Computed values

| formula | space group | case | method | remark | magnetization M [Bohr magnetons per atom] | experiment |
|---|---|---|---|---|---|---|
| IrCo2NiAl4 | Pmmm | - | PBE | - | 0.09 | - |
| YCoCu | Imma | - | PBE | - | 0.20 | - |
| CuNi2O4 | Fd-3m | - | revTPSS | - | 0.14 | - |
| NiPtCu | P3m1 | - | PBE | - | 0.21 | - |
| MnTe | P6<sub>3</sub>/mmc | at a pressure of 3 GPa | LDA | - | 0.00 | - |
| fct FePt | - | at a pressure of 10 GPa | r²SCAN | - | 1.73 | FePt (P4/mmm) at ambient pressure: net moment = 1.7 μB/atom |
| MnGaTe2I | #10 | - | PBE | - | 0.00 | - |
| CaMg<sub>4</sub>Mn | P-6m2 | - | PBEsol | - | 0.65 | - |
| BiVSe<sub>4</sub> | Cmmm | keeping the BiNbSe<sub>4</sub> lattice | revPBE | - | 0.06 | - |
| Cu<sub>3</sub>Co<sub>2</sub>Ni | P-3m1 | - | revPBE | - | 0.56 | - |
| L10 MnGa | - | at a pressure of 3 GPa | PBEsol | - | 1.21 | - |
| Co<sub>2</sub>Ag<sub>2</sub>AlAs | P3m1 | uniaxial strain ε = +1.5% along [0001] | PBE | doubtful | 0.01 | - |
| SrTi2ZrO6 | P4/mmm | at 16 GPa | PBE | - | 0.00 | - |
| Sr2RuSnO6 | #87 | - | PBE | - | 0.20 | - |
| KFeF<sub>3</sub> | P4/mmm | at a pressure of 1.5 GPa | rSCAN | - | 0.00 | - |
| FeZrN<sub>2</sub>Cl | F222 | - | PBEsol | - | 0.00 | - |
| CrNbSe4 | - | sheet, +1.2% biaxial strain in its plane | HSE06 | - | 0.48 | - |
| CrTiNbN<sub>3</sub> | P3m1 | under biaxial strain of -2% in the (0001) plane | optB88-vdW | - | 0.37 | - |
| MnFe4Co3 | Pm | -1.5% uniaxial strain along [001] | PBE | - | 2.16 | - |
| Ti<sub>3</sub>CuAl<sub>2</sub> | P2/m | +2% (001) biaxial strain, out-of-plane dimension fixed | PBE | - | 0.11 | - |
| NiV2O6 | P-1 | +1% uniaxial strain along [001] | PBEsol | - | 0.22 | - |
| IrCo2 | P-3m1 | -2.4% uniaxial strain along [0001] | r²SCAN | not the ground state | 1.43 | - |
| KTiHf<sub>2</sub>O<sub>6</sub> | Fm-3m | - | PBEsol | - | 0.10 | - |
| Sr<sub>2</sub>MnFeO<sub>6</sub> | P4/mmm | under biaxial strain of +1.6% in the (100) plane | PBE+D2 | - | 0.69 | - |